Simulation summary

Q: What does r2SCAN+rVV10 give for monoclinic Y$_6$Ge$_2$AsTe$_3$ (No. 12)?
A: The unscreened free-carrier plasma energy ħω_p is 3.05 eV, the minimum unscreened plasma energy over polarizations is 2.76 eV, the first (lowest) plasmon energy is 0.81 eV, the interband threshold energy E$_{ib}$ is 0.85 eV, the optical transparency window width ΔE above the plasmon is 0.03 eV and the solar absorptance of an opaque sample is 63 %.

Q: What does r²SCAN give for monoclinic PdLa$_2$CaO$_6$ (No. 14)?
A: The C$_{46}$ is 5.8 GPa.

Task: estimate the r2SCAN+rVV10 result for monoclinic USr$_4$N$_4$ (No. 12).
Answer: nearest-neighbour bond length d(U–N) 2.02 Å and nearest-neighbour bond length d(Sr–N) 2.52 Å

Task: estimate the r2SCAN+rVV10 result for orthorhombic GaPoBr (No. 58).
Answer: average partial charge on gallium by Bader partitioning 0.70 e, average partial charge on polonium by Bader partitioning -0.13 e and average partial charge on bromine by Bader partitioning -0.57 e

Task: estimate the r²SCAN result for monoclinic Cu$_2$YAs$_2$O$_4$Te$_2$ (No. 12).
Answer: Te 5p PDOS at E$_F$ (states/eV/Te atom) 0.61

Task: estimate the r2SCAN+rVV10 result for monoclinic C$_5$HN$_7$ (No. 14).
Answer: mean atomic volume 12.8 Å³ per atom
Experimentally, it has a volume of 13.26 Å³/atom (100 K, diffraction).

Q: What does r²SCAN give for Na3Mn2TiSe6 (C2/m)?
A: The resistivity × MFP, worst axis is 206 ×10⁻¹⁶ Ω m² and the degree of spin polarization of the current is 100 %.

Task: estimate the r2SCAN+U+rVV10 result for monoclinic Mn$_4$(C$_2$O$_4$)(PO$_4$)$_2$·2H$_2$O (No. 14).
Answer: electron DOS mass m$_{de}$ 22 m0, effective DOS N$_c$ (T = 300 K) 2.5e+21 cm⁻³, energy separation to the next conduction band of the same spin 0.00 eV, hole mass 3.0 m0, m$_h$* (DOS) 9.2 m0 and N$_v$ at room temperature 7e+20 cm⁻³